Within DFT-PBEsol, orthorhombic Ti3Co2Si3 (space group Cmcm, #63) ([010] axis strained uniaxially by +2.4%) is found to have an atomic volume of 13.4 Å³ per atom. Within DFT-PBEsol, hexagonal NdZnAl (space group P-62m, #189) is found to have an atomic volume of 20.7 Å³ per atom. wurtzite cadmium(II) sulfide (space group P63mc, #186) was studied in DFT-PBEsol, where its atomic volume equals 24.8 Å³ per atom. Measurements on it find a volume of 25.12 Å³/atom (diffraction). Sr2La2ZnW2O12 (space group R-3) was studied in DFT-r2SCAN, where its atomic volume equals 12.9 Å³ per atom. Within rVV10, monoclinic WReS2Te2 (space group Cm, #8) (P = 6 GPa) is found to have an atomic volume of 20.4 Å³ per atom. Within rev-vdW-DF2, 1T-vanadium(IV) telluride ((0001)-layered antiferromagnetic order) is found to have an atomic volume of 24.8 Å³ per atom. Experimentally, VTe2 (C2/m) has a volume of 24.47 Å³/atom (diffraction). tetragonal CdHgSSe (space group I-4m2, #119) was studied in DFT-PBEsol, where its atomic volume equals 26.9 Å³ per atom. cubic RhPtAgAl (space group F-43m, #216) was studied in DFT-PBEsol, where its atomic volume equals 14.9 Å³ per atom. Within DFT-PBEsol, trigonal Pd9SnPb2 (space group P-3m1, #164) is found to have an atomic volume of 16.2 Å³ per atom. Within MACE-MPA-0 (machine-learned potential), Au4Zn4Ge (space group I4/mmm) is found to have an atomic volume of 16.7 Å³ per atom. Within DFT-r2SCAN, BaMnWO6 (space group P312) is found to have an atomic volume of 14.5 Å³ per atom. Within MACE-MPA-0 (machine-learned potential), monoclinic FePt2Pd6 (space group C2/m, #12) is found to have an atomic volume of 15.1 Å³ per atom. orthorhombic Ga5N2P2As (space group C2221, #20) was studied in DFT-PBEsol (remark: doubtful: it relaxed to a cell whose proportions differ from the given one's by over 8%), where its atomic volume equals 16.5 Å³ per atom. tetragonal La5As4Sb (space group I4/mmm, #139) (under biaxial strain of +0.75% in the (001) plane) was studied in PET-OMat-S (machine-learned potential), where its atomic volume equals 31.2 Å³ per atom. Within DFT-PBEsol, WAl2 (space group I4/mmm) is found to have an atomic volume of 15.1 Å³ per atom. orthorhombic Mo3ReS6Te2 (space group Imm2, #44) (under biaxial strain of -0.75% in the (010) plane) was studied in r²SCAN+D3(BJ), where its atomic volume equals 19.4 Å³ per atom.